{"formula": "orthorhombic OsB2", "sg": "Pmmn", "case": "at 8 gigapascals", "xc": "r²SCAN", "V/N [Å³/atom]": 9.0, "experimental value": "OsB2 (Pmmn) at ambient pressure: volume = 9.18 Å³/atom (diffraction)"}
{"formula": "orthorhombic PtHfSi2", "sg": "Pmn2_1", "xc": "PET-OMAD-S (machine-learned potential)", "V/N [Å³/atom]": 15.2}
{"formula": "orthorhombic MoW3O12", "sg": "Pmm2", "case": "-1.5% [010] uniaxial strain", "xc": "GGA-PBEsol", "V/N [Å³/atom]": 13.8}
{"formula": "chlorargyrite (AgCl)", "xc": "GGA-PBE", "V/N [Å³/atom]": 22.2, "experimental value": "volume = 21.33 Å³/atom (diffraction)"}
{"formula": "trigonal Al2GaSrSi", "sg": "P-3m1", "case": "-2% [1-100] uniaxial strain", "xc": "PET-MAD-S 1.6 (machine-learned potential)", "V/N [Å³/atom]": 23.1}
{"formula": "rutile CrO2", "sg": "P4_2/mnm", "case": "+0.5% [001] uniaxial strain", "xc": "SevenNet-0 (machine-learned potential)", "V/N [Å³/atom]": 10.1, "experimental value": "unstrained CrO2 (P42/mnm): volume = 9.50 Å³/atom (diffraction)"}
{"formula": "1T-SnSe2", "sg": "P-3m1", "xc": "PBE+D3(BJ)", "V/N [Å³/atom]": 25.6, "experimental value": "volume = 25.64 Å³/atom (diffraction)"}
{"formula": "monoclinic AlGaIn4P6", "sg": "Cm", "case": "+1.5% [100] uniaxial strain", "xc": "GGA-PBEsol", "V/N [Å³/atom]": 23.6}
{"formula": "rock salt YSe", "xc": "GGA-PBEsol", "V/N [Å³/atom]": 23.0, "experimental value": "volume = 23.19 Å³/atom (diffraction)"}
{"formula": "zinc blende CdS", "sg": "F-43m", "xc": "GGA-PBE", "V/N [Å³/atom]": 25.9, "experimental value": "volume = 24.81 Å³/atom (diffraction)"}
{"formula": "orthorhombic GaCr3B4", "sg": "Pmmm", "case": "+3.6% isotropic strain within the (001) plane", "xc": "SevenNet-l3i5 (machine-learned potential)", "V/N [Å³/atom]": 9.3}
{"formula": "tetragonal Cu2ThGe2", "sg": "P4/nmm", "xc": "PET-MAD-S 1.6 (machine-learned potential)", "V/N [Å³/atom]": 17.5}
{"formula": "cubic Sr2NaO6Cl", "sg": "Fm-3m", "xc": "GGA-PBEsol", "V/N [Å³/atom]": 11.5}
{"formula": "cubic BiCuK2Cl6", "sg": "Fm-3m", "xc": "GGA-PBEsol", "V/N [Å³/atom]": 27.0}
{"formula": "SnGe", "sg": "P63mc", "xc": "r²SCAN", "V/N [Å³/atom]": 28.8}
{"formula": "tetragonal MnKRbF4", "sg": "I4mm", "case": "+1.5% isotropic strain within the (100) plane", "xc": "SevenNet-0+D3(BJ) (machine-learned potential)", "V/N [Å³/atom]": 17.9}
{"formula": "rhombohedral MgTi", "sg": "R-3m", "xc": "DFT-LDA", "V/N [Å³/atom]": 17.9}
{"formula": "SnHfSiO6", "sg": "P2", "xc": "DFT-LDA", "V/N [Å³/atom]": 19.6}
{"formula": "InGaN2", "sg": "P-4m2", "xc": "GGA-PBE", "V/N [Å³/atom]": 14.0}
{"formula": "AlTi3C2 MAX phase", "xc": "SevenNet-l3i5 (machine-learned potential)", "V/N [Å³/atom]": 12.8}
{"formula": "Er3MnC4", "sg": "Immm", "xc": "GGA-PBE", "V/N [Å³/atom]": 13.3}
{"formula": "hexagonal PbHgBaSe3", "sg": "P-6", "case": "at 2 gigapascals", "xc": "PET-OMat-S (machine-learned potential)", "V/N [Å³/atom]": 32.2}
{"formula": "Pb2ZrTiO6", "sg": "P4mm", "case": "-2.4% biaxial strain in the (100) plane", "xc": "GGA-PBEsol", "V/N [Å³/atom]": 13.0}
{"formula": "Ni3Sn3In", "sg": "Cm", "xc": "vdW-DF2", "V/N [Å³/atom]": 21.0}